Simulation summary

[r2SCAN] MgNiO2 in Pmmm, -3% uniaxial strain along [001]: highest Gamma-point phonon wavenumber of the calculated cell = 601.0 1/cm, maximum spin magnetic moment on a single atom = 1.569 Bohr magnetons, strain energy = 9.124 meV atom⁻¹, σ (uniaxial, tension positive) = -11.30 GPa
[r2SCAN] TaNb3N4O4 in P1: highest Gamma-point phonon wavenumber of the calculated cell = 819.3 1/cm, mixing enthalpy with respect to P21/c TaNO and P21/c NbNO = 0.013 meV atom⁻¹
[PET-OMat-S+D3(BJ) (machine-learned potential)] GaPGeS in P3m1: highest Gamma-point phonon wavenumber of the calculated cell = 380.4 1/cm
[HSE06] CaCoOS in Cmc21, +4.5% shear strain between [010] and [100]: highest Gamma-point phonon wavenumber of the calculated cell = 654.4 1/cm, maximum spin magnetic moment on a single atom = 2.443 Bohr magnetons, strain energy = 4.137 meV atom⁻¹, shearing stress (τ) = 1.714 GPa; vs observed: unstrained CaCoOS (P63mc): ordered moment = 2.72 μB (for Co, 8 K, neutron powder diffraction)